First-principles data

Compound & Symmetry & System & Functional & Remark & Result & experiment \\
\hline
HfZrS2Te2 & Pm & - & PBE+D3(BJ) & - & electronic density of states near the Fermi level (within about 0.4 eV) 0.195 states/eV per atom & - \\
cubic SrTiO3 & Pm-3m & - & r2SCAN meta-GGA & - & volume 11.9 Å³/atom & volume = 11.91 Å³/atom (diffraction) \\
PbSSnTe & Pm & SL with (m, n) = (2, 2) & r2SCAN meta-GGA & doubtful: the gap is so narrow that the bands may be crossed or inverted & calculated band gap 0.14 eV & - \\
Ir2Pd3 & Immm & - & DFT (PBEsol) & - & calculated band gap 0.00 eV & - \\